Calculations on Ge4Si [I-4m2] with GFN1-xTB (tight binding) (remark: without LO-TO splitting) yield a highest phonon wavenumber at q = 0 (without LO–TO splitting) of 320 cm^-1.

Calculations on InGaSe2 [I222] with r2SCAN yield a formation enthalpy of -0.51 eV/atom.

Calculations on B3 BeSe with PBE+D3(BJ) yield an εs of 7.6.

With PBEsol, we obtain for Na2F3 [R-3c] an a-axis lattice constant of 5.957 angstrom, a theoretical density of 2.421 g/cm^3 and a mean nearest-neighbour distance of 2.254 angstrom.

Calculations on AlB3N4 [Pmm2] (external pressure of 4.5 GPa) with GLLB-SC (remark: doubtful) yield a hole effective mass mh* harmonically averaged over directions of 1.156 m0.

Experimentally, Hf (hcp, P63/mmc) has a band gap of 0 eV (a metal, no gap). With PBE, we obtain for Hf [Fm-3m] a calculated band gap Eg of 0.00 eV.

Measurements on MnCoGe (P63/mmc) find a saturation moment per atom of 0.9267 μB (hexagonal Ni2In-type, literature measurement). Calculations on MnCoGe [P63/mmc] with optB86b-vdW yield a magnetic moment per atom of 0.95 μB/atom.

With PET-OMat-S (machine-learned potential), we obtain for Sr2LaFeO6 [R-3] a c11 of 154.6 GPa, a c12 of 101.6 GPa, a c13 of 66.79 GPa, a c33 of 165.8 GPa and a c44 of 8.57 GPa.

With PBE, we obtain for Mg2SnGeO6 [R3] (-1% equibiaxial strain in (11-20)) (remark: doubtful) a hole effective mass mh* harmonically averaged over directions of 2.061 m0.

With PBE+D3(BJ), we obtain for gray As [R-3m] (+2.4% [1-100] uniaxial strain, lateral dimensions fixed) an E_strained − E_unstrained of 5.841 meV per atom and a σ_uniaxial (tensile > 0) of 3.656 GPa.

In the lab, BP (F-43m) shows a smallest direct gap of 4.25 eV (film, photo- and electroreflectance). With HSE06@PBE, we obtain for wurtzite BP [P6_3mc] (external pressure of 5 GPa) a calculated minimum direct band gap of 3.611 eV.

Calculations on MnCoPtNi [Pmm2] (+1% biaxial strain in the (100) plane, other dimensions held) with LDA yield a magnetic moment per atom of 1.46 μB/atom.

Calculations on Sn5Ge3 [Cm] (Cm-ordered, unlike-pair fraction 75%) with MACE-MPA-0 (machine-learned potential) yield a volume of 30.4 A^3/atom.

With PBEsol, we obtain for TlAlSSe [R3m] a lowest zone-center optical phonon frequency (negative if imaginary) of 44.93 cm^-1.

Calculations on a nanosheet of BiSbSe2Te with PBEsol yield an EA of 4.76 eV.

Calculations on B2 LiHg with PBE yield a mean density of states in a window of roughly ±0.2 eV centred on EF of 0.292 states/eV per atom and a mean Fermi speed of 12.21 10⁵ m/s.